Computed values

## BaSrAsBr (R3m)
DFT (PBEsol) results
bulk modulus B0: 28 GPa

## CsNbS2 (P-6m2)
DFT (PBEsol) results
bulk modulus B0: 76 GPa

## VNbN₂ (Pmm2, #25)
DFT (PBEsol) results
bulk modulus B0: 339 GPa

## SnSi3GeO9 (C2)
MACE-MPA-0 (machine-learned potential) results
bulk modulus B0: 92 GPa

## Sr₃BiO (Pm3̄m, #221)
PET-OMAD-S (machine-learned potential) results
bulk modulus B0: 38 GPa

## CuSn₄ (Ccce, #68)
PET-MAD-S 1.6 (machine-learned potential) results
remark: doubtful
bulk modulus B0: 58 GPa

## Pd₂PtAu (P4/mmm, #123)
EAM (force field) results
bulk modulus B0: 205 GPa

## ZnB₂GeO₆ (R3̄, #148)
DFT (PBEsol) results
bulk modulus B0: 177 GPa

## YPdSn (P6̄2m, #189)
DFT (PBEsol) results
bulk modulus B0: 106 GPa

## chalcopyrite LGSe
DFT (PBEsol) results
bulk modulus B0: 39 GPa

## YInCu2O4 (R-3m), 1 + 1 superlattice
DFT (PBEsol) results
bulk modulus B0: 131 GPa

## NaYIn₂I₆ (R3, #146)
DFT (PBEsol) results
bulk modulus B0: 14 GPa

## In2Al2AsP3 (P-4m2)
DFT (r2SCAN) results
bulk modulus B0: 76 GPa

## cesium azide (P4/mmm, #123)
DFT (PBEsol) results
bulk modulus B0: 18 GPa
experimental value: CsN3 (I4/mcm): bulk modulus 18 GPa (powder, 295 K, synchrotron XRD in a diamond anvil cell)

## MnSi (Pm-3m)
PET-OMAD-S (machine-learned potential) results
bulk modulus B0: 233 GPa
experimental value: MnSi (P213): bulk modulus 167 GPa (X-ray diffraction in a diamond anvil cell)

## NbFe₄ (I4/mmm, #139)
PET-OMat-S (machine-learned potential) results
bulk modulus B0: 173 GPa

## MgPtNiZn (I4̄m2, #119)
DFT (PBEsol) results
bulk modulus B0: 149 GPa

## Zn₆SSe₄Te (P3m1, #156)
PET-MAD-S 1.6 (machine-learned potential) results
bulk modulus B0: 60 GPa

## Zn₄CdS₂Te₃ (Cm, #8)
Stillinger-Weber (force field) results
bulk modulus B0: 70 GPa

## rock-salt CaTe (Fm-3m)
DFT (LDA) results
bulk modulus B0: 45 GPa
experimental value: bulk modulus 42 GPa (powder)

## MgZn2SeTe2 (P3m1)
PET-MAD-S 1.6 (machine-learned potential) results
bulk modulus B0: 44 GPa

## AgCuCl₆ (R3̄, #148)
DFT (PBEsol) results
bulk modulus B0: 22 GPa

## Ru₄PtAl₅ (P4/mmm, #123)
DFT (PBEsol) results
bulk modulus B0: 217 GPa

## BaIrNiAg (R3m)
MACE-MPA-0 (machine-learned potential) results
bulk modulus B0: 60 GPa